DFT results

Crystal & Space group & Case & Functional & Remark & Result & expt. \\
\hline
ScAg3As2O8 & C2/m & at 8 GPa & WC & - & calculated E$_g$^dir 1.206 eV & - \\
Ga$_5$P$_3$As$_2$ & I$\bar{4}$m2 & - & PET-OMAD-S (machine-learned potential) & - & elastic constant C$_{44}$ 55.12 GPa; Hill-averaged Poisson ratio 0.258; hardness (Vickers, empirical estimate) 6.307 GPa; speed of sound (longitudinal, polycrystalline) 5.246 km/s; transverse wave speed c$_T$ in a polycrystalline solid 2.996 km/s; Debye temperature from elastic wave velocities 358.7 K & - \\
FeIr3 & Fmmm & - & r²SCAN & doubtful & frequency of the highest optical mode at Γ in the computed cell 228.0 cm^-1 & - \\
K$_4$Be$_4$AsP$_3$ & Imm2 & - & HSE06 & - & calculated electronic band gap 1.63 eV & - \\
10H-SiC & P3m1 & at 4 GPa & r2SCAN+D4 & - & volume per atom 10.1 Å3/atom & SiC (P3m1) at ambient pressure: volume 10.34 Å³/atom (diffraction) \\
ScRhPtSn & I$\bar{4}$m2 & - & PET-MAD-S 1.6 (machine-learned potential) & - & heat of formation -0.93 eV atom⁻¹ & - \\
RbPbTlBr$_6$ & P312 & (11$\bar{2}$0) plane strained biaxially by +1.5% & evGW0@r2SCAN & - & calculated electronic band gap 3.65 eV & - \\
Mg5PdAl & P4/mmm & - & r²SCAN & - & volume per atom 20.3 Å3/atom & - \\
Hf$_4$Ru & I4/m & - & r²SCAN & - & ρ 13.54 g/cm3; nearest-neighbor distance averaged over all atoms 2.790 Å; lattice parameter a 7.813 Å; c-axis lattice parameter 3.275 Å; average Hf-site bond length (12 nearest neighbors) 3.093 Å & - \\
TiRuWN$_3$ & P$\bar{6}$ & - & LDA & - & D(E) averaged from about 0.2 eV below to about 0.2 eV above E$_F$ 0.458 states/eV per atom & - \\
TiIn & Pmma & - & PBEsol & - & volume per atom 18.6 Å3/atom & - \\
CeSnO$_4$ & P4/mmm & (001) plane strained biaxially by -1.5% & HISS & - & volume per atom 11.6 Å3/atom & - \\
Co$_3$ZnAl$_2$ & P4/mmm & - & HSE12 & without LO-TO splitting & highest optical phonon frequency at Γ 432 cm^-1 & - \\
Hf$_3$Te$_2$ & I4/mmm & (001) plane strained biaxially by +1.5% & r²SCAN & - & calculated electronic band gap 0.00 eV & - \\
BaAlAuGa$_2$ & Imm2 & - & vdW-DF2 & - & heat of formation -0.56 eV atom⁻¹ & - \\
purple plague (AuAl$_2$) & Fm$\bar{3}$m & (111) plane strained biaxially by -1% & SCAN & - & calculated electronic band gap 0.00 eV & unstrained AuAl2 (Fm-3m): band gap 0 eV (a metal, no gap) \\